Formula	Space group	Case	Functional	Remark	Result	expt.
BaAs2O6	C2/c	-	rSCAN	doubtful: it includes the strain energy of another functional's geometry	E_form -1.9 eV atom⁻¹	-
YRh2AlGe	P4/nmm, #129	-	r²SCAN	-	average volume per atom 18 Å^3/atom	-
3R-gallium selenide	-	under uniaxial strain of +1.5% in the [11-20] direction, other dimensions fixed	HLE17	-	calculated direct gap Eg,dir 1.374 eV	unstrained GaSe (R3m): band gap = 2.0 eV
barium chromate	I4_1/a, #88	[100] axis strained uniaxially by -1.5%	DD-RSH-CAM	-	calculated direct gap Eg,dir 5.614 eV	unstrained BaCrO4 (Pnma): band gap = 2.6 eV